First-principles data

| compound | space group | system | functional | remark | result | experimental value |
|---|---|---|---|---|---|---|
| PbZnO2 | P21/m | - | r²SCAN | - | shortest distance between two atoms 1.920 Å | - |
| Ti₄C₃N | R3̄m, No. 166 | neutral missing carbon atom (site 1 of 2), 32-atom cell, chemical potentials of the pure elements | PBEsol | - | formation energy 1.06 eV | - |
| MgZnO2 | R-3m | (11-20) surface, 4.6 Å film | LDA | doubtful: it includes the strain energy of another functional's geometry | surface energy 2.19 J/m2 | - |
| ordered MgSn₀.₅Si₀.₅O₃ | R3, No. 146 | aluminum substitutional on silicon, site fraction 1/7 | PBE | - | net spin moment of the cell 0.982 μB; largest spin moment on one atom 0.040 μB | - |
| HgSe | - | (110)-oriented slab, around 9 angstroms thick, outermost selenium swapped out for tellurium | HSE06 | - | calculated smallest direct gap 1.179 eV | - |
| MgGeN2 | R3m | (11-20) surface, 9.6 Å film | PBEsol | - | electron affinity 4.15 eV | - |
| ordered Zr₀.₂₅Hf₀.₇₅O₂ | C2/m, No. 12 | - | MACE-MPA-0 (machine-learned potential) | - | formation energy -3.65 eV/atom | - |
| ordered In₀.₂₅Ga₀.₂₅Al₀.₅N | P3m1, No. 156 | zinc substitutional on gallium, site fraction 1/4 | HSEsol | doubtful | net spin moment of the cell 0.000 μB; largest spin moment on one atom 0.111 μB | - |
| PtPd₃Ni₂Si₃ | Amm2, No. 38 | - | r²SCAN | doubtful: it includes the strain energy of another functional's geometry | formation energy -0.63 eV/atom | - |
| Ti₅V₃Si₈ | Cmmm, No. 65 | neutral missing titanium atom (site 1 of 3), 32 atoms/cell | SCAN | - | density of states within about 0.4 eV of the Fermi level 0.626 states/eV per atom | - |
| InGa₂P₂As | Imm2, No. 44 | - | PBE | - | bulk modulus 65 GPa | - |
| ilmenite-type NiTiO₃ | - | (0001) face, 9.0-Å-thick slab | PBE | not the ground state | ionization potential 7.27 eV | - |
| Sn2SeTe | R-3m | (11-20) surface, 4.3 Å film | HSE06 | - | calculated smallest direct gap 1.649 eV | - |
| SnPtSeS₃ | - | 2D slab | r²SCAN | doubtful | ionization potential 6.20 eV | - |
| scheelite-type PbWO₄ | I4₁/a, No. 88 | (001) face, 12.2-Å-thick slab | PBE | - | mean distance to the nearest neighbour 1.931 Å; distance between the film's outermost nuclei 10.98 Å; shortest distance between two atoms 1.772 Å | - |
| Ti₃AgS₃ | P6₃/mmc, No. 194 | (0001) face, 6.7-Å-thick slab | LDA | - | density of states within about 0.2 eV of the Fermi level 1.094 states/eV per atom | - |
| rutile TiO2 | P42/mnm | (001) surface, 7.4 Å film | TPSS | - | ionization potential 5.65 eV | ionisation energy 7.36 eV (single crystal, (001) face, photoelectron spectroscopy) |
| Zr₃RhCu₂ | Cmmm, No. 65 | (100) face, 9.1-Å-thick slab | PBEsol | - | calculated band gap 0.00 eV | - |
| SrCdZnAs₂ | P3m1, No. 156 | (112̄0) face, 8.6-Å-thick slab | PBE | - | calculated smallest direct gap 0.614 eV | - |
| YAlO3 | - | (11-20) film, about 8 Å thick (on the ordered crystal's own axes), with Se for the outermost O | BLYP | - | ionization potential 6.71 eV | - |
| ordered W₀.₅Mo₀.₅Si₂ | P2₁/m, No. 11 | (010) face, 6.8-Å-thick slab | PBE | - | surface energy 2.20 J/m2 | - |
| Ti₄Nb₃Al₉ | P4/mmm, No. 123 | vanadium substitutional on titanium (site 3 of 3), site fraction 1/8 | r²SCAN | - | substitution energy 0.67 eV | - |
| Ge2Si | P3m1 | neutral Ge-on-Si antisite (site 1 of 2), 24-atom cell, Ge-rich | MACE-MPA-0 (machine-learned potential) | - | formation energy -0.01 eV | - |
| HfZrSi2O8 | I-4m2 | neutral Hf-on-Si antisite (site 2 of 2), 36-atom cell | LDA | - | calculated widest gap near the Fermi level 4.679 eV; calculated gap between filled and empty levels 4.679 eV | - |
| ordered Sn₀.₄Ge₀.₆Se₀.₂Te₀.₈ | Cm, No. 8 | - | PBE | - | volume 30.3 Å³/atom | - |
| ordered Ta₀.₅Nb₀.₅P | Pmm2, No. 25 | (110) face, 3.5-Å-thick slab | PBEsol | - | density of states within about 0.2 eV of the Fermi level 0.834 states/eV per atom | - |
| TiMoCS | P6̄m2, No. 187 | - | PET-OMat-S (machine-learned potential) | - | lowest optical phonon at the zone centre (negative if imaginary) 89.40 cm⁻¹ | - |
| CaCu5-type LaNi5 | P6/mmm | - | LDA | - | magnetic moment 0.17 μB/atom | - |
| Si3CGe2 | I-4m2 | P substituting for C, 1 in 5 | r²SCAN | doubtful: it includes the strain energy of another functional's geometry | substitution energy -2.08 eV | - |
| ScNbS2Se2 | P3m1 | neutral Sc vacancy, 24-atom cell | PBE+D3(BJ) | - | density of states within about 0.4 eV of the Fermi level 0.652 states/eV per atom | - |
| Sr₂HfSiO₆ | Fm3̄m, No. 225 | (110) face, 8.2-Å-thick slab | r²SCAN | - | surface energy 2.60 J/m2 | - |
| PbSi₅C₆ | P3m1, No. 156 | boron substitutional on silicon (site 3 of 5), site fraction 1/15 | PBE | - | calculated widest gap near the Fermi level 0.469 eV; calculated gap between filled and empty levels 0.000 eV | - |